r2SCAN+D4 predicts that chromium tetraphosphide (space group C2/c, monoclinic) has a formation energy per atom of -0.36 eV atom⁻¹. HSEsol gives silver iodate (space group Pca2<sub>1</sub>, orthorhombic) a formation energy per atom of -0.26 eV atom⁻¹. In experiments on AgIO3 (Pca21), the formation enthalpy is -171.1 kJ/mol (298 K). PBE+D3 gives zero-dimensional perovskite Cs4PbBr6 (space group R-3c) a formation energy per atom of -1.62 eV atom⁻¹. DFT-r2SCAN gives tetragonal bismuth oxybromide a crystal cohesive energy of 3.37 eV atom⁻¹. rVV10 gives huntite-type gadolinium iron borate a volume per atom of 10.3 Å³/atom. Experiment gives it a volume of 9.87 Å³/atom (297 K, diffraction). rev-vdW-DF2 gives Ba<sub>3</sub>Tb<sub>2</sub>P<sub>4</sub>S<sub>16</sub> (space group Pbcn, orthorhombic) (remark: 4f levels left out) a calculated electronic band gap of 2.23 eV. PET-OMat (a learned potential that was trained on PBE), at its own relaxed structure and not DFT's gives LuCo3 (space group R-3m) a volume per atom of 13.9 Å³/atom. r2SCAN+rVV10 gives willemite (zinc silicate) a crystal cohesive energy of 5.09 eV atom⁻¹. PBE0 predicts that face-centered cubic lead has a unit cell dimension a of 4.979 angstrom. Experimentally, it has a = 4.951 Å (fcc, 298 K). B3LYP gives zincite (zinc oxide) a Debye temp. of 436 K. In the lab, ZnO (P63mc) shows a Debye temperature of 416 K. revPBE gives Ti<sub>2</sub>Ga (space group P6<sub>3</sub>/mmc, hexagonal) a unit cell dimension a of 4.558 angstrom and a unit-cell edge length c of 5.514 angstrom. Measurements on it find a = 4.51, c = 5.5 Å (Ni2In type, approximate composition, X-ray diffraction). OFR2 predicts that ZrIrSn (space group P-62c) has a unit cell dimension a of 7.314 angstrom and a unit-cell edge length c of 7.364 angstrom. As measured, it has a = 7.321, c = 7.322 Å (single crystal, single-crystal X-ray diffraction).